First-principles data

an optimally tuned hybrid with spin-orbit coupling gives Ag2GeS3 (Cmc21) (on the r2SCAN structure) a theoretical least direct gap of 2.06 eV. In the lab, it shows a smallest direct gap of 2.13 eV (powder, UV-vis diffuse reflectance). r2SCAN0 predicts that double perovskite Sr<sub>2</sub>InNbO<sub>6</sub> (P2<sub>1</sub>/c, #14) has a theoretical least direct gap of 6.67 eV. HISS predicts that lorandite (TlAsS<sub>2</sub>) (geometry from r2SCAN plus rVV10 nonlocal correlation) has a theoretical least direct gap of 2.63 eV. Experimentally, TlAsS2 (P21/c) has a band gap of 1.8 eV (lorandite). hybrid DFT (HSE06) gives orthorhombic cesium sulphate a theoretical least direct gap of 6.86 eV. vdW-DF-cx gives lanthanum calcium oxoborate (Ca<sub>4</sub>LaO(BO<sub>3</sub>)<sub>3</sub>) (Cm, #8) a theoretical least direct gap of 4.46 eV. G0W0 from r2SCAN, plus r2SCAN's shift by spin-orbit coupling predicts that rocksalt potassium bromide (geometry from r2SCAN plus rVV10 nonlocal correlation) has a theoretical least direct gap of 7.40 eV. Experimentally, KBr (Fm-3m) has a band gap of 7.4 eV. HSE06+D3 gives iron(II) sulphate (FeSO<sub>4</sub>) (Pnma, #62) (remark: D3 may have made this false) a theoretical least direct gap of 4.01 eV. PBE+D3 gives orthorhombic BaI2 (Pnma) a theoretical least direct gap of 3.30 eV.